Computed values

Lu4As3Se (space group Cmmm) (spin-orbit: if heavy) was studied in Ziman's formula (on r²SCAN's electron-phonon coupling, with PBEsol's spin-orbit correction), where its relative increase in electron-phonon resistivity with temperature at room temperature in r²SCAN (spin-orbit correction included, if any) equals 0.357 % per K.
triclinic Li$_4$WO$_5$ (space group P$\bar{1}$) was studied in r²SCAN+U, where its bulk modulus B equals 94 GPa.
Li2Ti5Mo3O20 (space group Pnc2) was studied in r²SCANh, where its high-frequency dielectric constant equals 5.89, its frequency of the lowest Γ-point optical mode equals -189 cm⁻¹ and its top of the phonon spectrum at Γ with the LO–TO correction applied equals 947 cm⁻¹.
A (001) slab of tetragonal BaBe$_8$As$_2$P$_4$ (space group I$\bar{4}$m2) was studied in r²SCAN+rVV10, where its electron work function equals 2.02 eV.
monoclinic Fe$_2$O$_3$ (space group C2/m) was studied in r²SCAN+U, where its G-modulus equals 40 GPa and its tensile modulus equals 111 GPa. In experiments on Fe2O3 (R-3c), the Young's modulus is 228 GPa (298 K). In experiments on Fe2O3 (α-Al2O3 type (trigonal), R-3c), the shear modulus is 91.04 GPa (polycrystal, 298 K, resonance).
Within r²SCANh, NdTiNbO6 (space group P21/c) is found to have an atomic volume of 12.3 Å3/atom.
Within r²SCAN, hexagonal NaI (space group P6$_3$/mmc) is found to have an atomic volume of 33.7 Å3/atom. Experiment gives NaI (Fm-3m) a volume of 33.90 Å³/atom (diffraction).
Within HSE06, Mg2GeS4 (space group Pnma) is found to have a calculated bandgap energy of 3.49 eV.
Sn6Ge7Te10S3 (space group R3) (temperature: 300, bands: hse06, carriers: holes, doping: 19) was studied in strained cells' stresses (r²SCAN+rVV10), where its longitudinal elastic modulus (AMSET input) equals 62 GPa.
Within r²SCAN, a (11$\bar{1}$) slab of monoclinic BaPbLa$_2$Ga$_2$O$_8$ (space group P2$_1$) is found to have a surface energy per unit area of 0.97 J/m².
Within r²SCANh, Ti7Ta4O24 (space group Pmmm) is found to have a formation energy of -3.20 eV/atom.
Within r²SCAN, for the best-conducting or the mean polarisation, GeSb3Se6 (space group R3) (remark: above a zero of ε1 at 0.33 eV that is too damped to count) is found to have a lowest plasmon energy for the electric field along the most conductive direction or averaged over directions of 17.57 eV.